{"formula": "2H-WSe2", "case": "neutral tungsten interstitial, 24-atom cell", "xc": "rev-vdW-DF2", "remark": "doubtful: the cells may differ in a second way, such as a distortion that only some of them made, so their differences needn't come from the stated change", "largest displacement of a host atom [Å]": 1.236}
{"formula": "Cu5Pt", "sg": "P-3m1", "xc": "DFT (PBE)", "average DOS within approximately ±0.4 eV of the Fermi level [states/eV per atom]": 0.323}
{"formula": "stishovite (SiO2)", "sg": "P4_2/mnm", "case": "(100) slab, 12.6 Å film", "xc": "LAK", "ionization potential [eV]": 9.11, "measured": "SiO2 (amorphous): ionisation energy 9.4 eV"}
{"formula": "Hf2CSi", "sg": "Imm2", "case": "(100) slab, 9.3 Å film", "xc": "SevenNet-0 (machine-learned potential)", "E_surf [J/m²]": 1.94}
{"formula": "NiFe4", "sg": "I4/mmm", "xc": "revPBE", "remark": "doubtful: it includes the strain energy of another functional's geometry", "heat of formation [eV atom⁻¹]": -0.01}
{"formula": "NiAs-type BiNi", "sg": "P6_3/mmc", "case": "(11-20) slab, 4.1 Å film", "xc": "DFT (r2SCAN)", "average DOS within approximately ±0.4 eV of the Fermi level [states/eV per atom]": 0.517}
{"formula": "rhombohedral InSe", "xc": "DFT (LDA)", "heat of formation [eV atom⁻¹]": -0.48, "measured": "formation enthalpy -118 kJ/mol, or -0.6115 eV/atom (rhombohedral, 298 K)"}
{"formula": "SnGa4SiO10", "sg": "Amm2", "xc": "DFT (LDA)", "calculated maximum gap around the Fermi energy [eV]": 2.314, "calculated gap between the highest occupied and lowest unoccupied levels [eV]": 2.314}
{"formula": "IrCo", "sg": "R-3m", "case": "(11-20) surface, 8.0 Å film", "xc": "DFT (PBE)", "remark": "not the ground state", "average DOS within approximately ±0.2 eV of the Fermi level [states/eV per atom]": 1.476, "spin polarization around the Fermi energy [%]": -15.99, "largest atomic spin magnetic moment [μB]": 1.802}
{"formula": "TaZr3C4", "sg": "R-3m", "case": "neutral zirconium vacancy defect (site 2 of 2), 32-atom cell", "xc": "DFT (r2SCAN)", "average DOS within approximately ±0.4 eV of the Fermi level [states/eV per atom]": 0.254}
{"formula": "VBiC2", "sg": "P6_3mc", "case": "2D form, 1 layer", "xc": "optB86b-vdW", "remark": "doubtful", "E_vac − E_CBM [eV]": 5.33}
{"formula": "Sc2AlIn3N6", "sg": "Cm", "xc": "DFT (PBEsol)", "bulk modulus B [GPa]": 149}
{"formula": "anticotunnite Na2S", "case": "(001) slab, 4.2 Å film", "xc": "HSE06@PBE", "E_vac − E_CBM [eV]": 1.31}
{"formula": "AlPO4", "sg": "I-4", "case": "(100) slab, 7.6 Å film", "xc": "HSE06@PBE", "E_vac − E_CBM [eV]": 4.18}
{"formula": "ZnNiCaP2", "sg": "I-4m2", "case": "(100) slab, 5.8 Å film", "xc": "DFT (r2SCAN)", "calculated electronic band gap [eV]": 0.00}
{"formula": "H2CdO2", "sg": "P-3m1", "case": "Ag substituting for Cd, 25% Ag", "xc": "PBE+D3(BJ)", "length of lattice vector a [Å]": 3.568, "unit-cell parameter c [Å]": 4.540, "average distance from the impurity site to the 6 nearest atoms [Å]": 2.338, "relative change in mean atomic volume [%]": -0.837}
{"formula": "Ag2Pd", "sg": "C2/m", "case": "(100) slab, 12.7 Å film", "xc": "DFT (PBEsol)", "E_surf [J/m²]": 1.56}
{"formula": "NbZr2C2N", "sg": "P-3m1", "xc": "DFT (r2SCAN)", "length of lattice vector a [Å]": 3.256, "unit-cell parameter c [Å]": 7.917}
{"formula": "HfZr2TiN4", "sg": "Pmm2", "case": "neutral N vacancy (site 2 of 4), 32-atom cell, from the pure elements", "xc": "MACE-MPA-0 (machine-learned potential)", "defect formation enthalpy ΔH_f [eV]": 3.11}
{"formula": "InCl", "case": "slab model of the (001) surface, about 9 Å thick", "xc": "hybrid DFT (HSE06)", "calculated direct gap E_g,dir [eV]": 2.466}
{"formula": "HfO2", "sg": "P42/nmc", "xc": "r2SCAN+D3(BJ)-ATM", "volume [Å³ per atom]": 11.0, "measured": "HfO2 (P21/c): volume 11.53 Å³/atom (diffraction)"}
{"formula": "W3MoSi8", "sg": "P2/m", "case": "neutral W vacancy (site 2 of 2), 24-atom cell", "xc": "AM05", "average DOS within approximately ±0.4 eV of the Fermi level [states/eV per atom]": 0.108}
{"formula": "Zn2Cd3MgO6", "sg": "P3m1", "xc": "DFT (PBEsol)", "shear modulus (VRH average) [GPa]": 56.03, "E_VRH [GPa]": 150.3, "polycrystalline Poisson's ratio ν (Hill average)": 0.342, "polycrystalline longitudinal elastic wave velocity v_l [km s⁻¹]": 5.662, "transverse sound velocity v_t of the polycrystalline aggregate [km s⁻¹]": 2.777, "Θ_D (elastic) [K]": 414.9}
{"formula": "MoW2Ge2Si4", "sg": "Fmm2", "xc": "DFT (PBEsol)", "average DOS within approximately ±0.2 eV of the Fermi level [states/eV per atom]": 0.110}
{"formula": "TlI", "sg": "Cmcm", "case": "substitutional tellurium on the iodine site, 1 in 12", "xc": "r2SCAN+rVV10", "remark": "doubtful", "calculated maximum gap around the Fermi energy [eV]": 1.976, "measured": "undoped TlI (Cmcm): band gap 2.79 eV"}
{"formula": "NdB6", "sg": "Pm-3m", "xc": "LAK", "remark": "doubtful", "average DOS within approximately ±0.4 eV of the Fermi level [states/eV per atom]": 0.479}
{"formula": "Mo7Ti", "sg": "Cmmm", "xc": "DFT (PBEsol)", "average DOS within approximately ±0.4 eV of the Fermi level [states/eV per atom]": 0.550}
{"formula": "Rb3KSe2Br6Cl6", "sg": "R3m", "case": "substitutional platinum on the selenium site (site 2 of 2), 1 in 4", "xc": "PBE+D3(BJ)", "calculated maximum gap around the Fermi energy [eV]": 1.662, "calculated gap between the highest occupied and lowest unoccupied levels [eV]": 1.662}
{"formula": "eta-Sn4Au", "sg": "Ccce", "xc": "DFT (PBEsol)", "heat of formation [eV atom⁻¹]": -0.09, "measured": "Sn4Au (Aea2): formation enthalpy -39.5 kJ/mol (solution calorimetry)"}
{"formula": "Nb2Te3S", "case": "2D form", "xc": "r2SCAN+rVV10", "electron work function [eV]": 5.32}
{"formula": "α-WB", "sg": "I41/amd", "case": "(110) surface, 4.4 Å film", "xc": "DFT (LDA)", "electron work function [eV]": 4.98}
{"formula": "Ir2SbAsS2", "sg": "P21", "case": "(001) surface, 5.9 Å film", "xc": "DFT (LDA)", "remark": "doubtful: it includes the strain energy of another functional's geometry", "E_surf [J/m²]": 1.41}